First-principles data

## TiSnF8 [P-1, #2]
r2SCAN+rVV10 results
E_f: -3.13 eV/atom

## Cs2AlH3 [P63mc, #186]
r2SCAN results
ρ: 3.00 g/cm3
energy relative to competing phases: 24 meV per atom
cohesion energy: 2.24 eV/atom

## TiSbI3Cl4 [R-3]
r2SCAN+D4 results
E_f: -1.20 eV/atom

## Zn2AlGe2As5 [C2, #5]
r2SCAN results
E_f: -0.29 eV/atom

## ordered Hf0.5Ti0.5O2 [C2/m, #12]
r2SCAN results
E_f: -3.53 eV/atom
expt.: HfTiO4 (orthorhombic alpha-PbO2 type, disordered, Pbcn): formation enthalpy = -2034 kJ/mol (powder, 298 K, oxide-melt solution calorimetry with tabulated oxide enthalpies)

## CdB2O4 [P21/c]
r2SCAN results
ρ: 4.43 g/cm3
energy relative to competing phases: 34 meV per atom
cohesion energy: 5.77 eV/atom

## Zr2ZnGa7 [P4mm], no spin
PBE results
bulk modulus K: 85 GPa

## Zr2N2S [P-3m1]
r2SCAN results
ρ: 5.52 g/cm3
energy relative to competing phases: 11 meV per atom
cohesion energy: 6.75 eV/atom

## Ti3W15In2 [P4/mmm, #123]
r2SCAN results
bulk modulus K: 221 GPa

## FePO4 [I-4]
r2SCAN results
calculated lowest direct bandgap: 2.73 eV

## Lu2O2IBr [P21/m, #11]
HSEsol results
E_f: -2.99 eV/atom

## Y2Th4O11 [Cm, #8]
r2SCAN results
ρ: 8.37 g/cm3
cohesion energy: 7.76 eV/atom